With DFT (PBE), we obtain for Ir2Al9 in P21/c a volume of 16.4 Å³/atom. Experiment gives it a volume of 16.23 Å³/atom (diffraction).

Calculations on LaAu3InAl in P2/m with PET-OMat-S (machine-learned potential) yield a volume of 21.5 Å³/atom.

Calculations on titanium orthosilicate (TiSiO4) in C2 (under uniaxial strain of +1.5% in the [001] direction) with MACE-MPA-0 (machine-learned potential) yield a volume of 18.6 Å³/atom.

Calculations on K2SnCl6 in Fm-3m (at 1 GPa) with DFT (PBEsol) yield a volume of 25.9 Å³/atom. When K2SnCl6 (Fm-3m) at ambient pressure is measured, the volume is 27.64 Å³/atom (diffraction).

Calculations on Zr2Ti2CoPt in C2/m (under biaxial strain of +1% in the (100) plane) with PET-OMat-S (machine-learned potential) yield a volume of 17.4 Å³/atom.

With DFT (PBEsol), we obtain for TiMo2SiC4 in P3m1 (P3m1 atomic arrangement with 20% mixed pairs) a volume of 12.1 Å³/atom.

With DFT (PBEsol), we obtain for CuZnSe2 in Pmc21 a volume of 21.3 Å³/atom.

With DFT (PBE), we obtain for TiRuSi2 in Pmn21 a volume of 14.1 Å³/atom.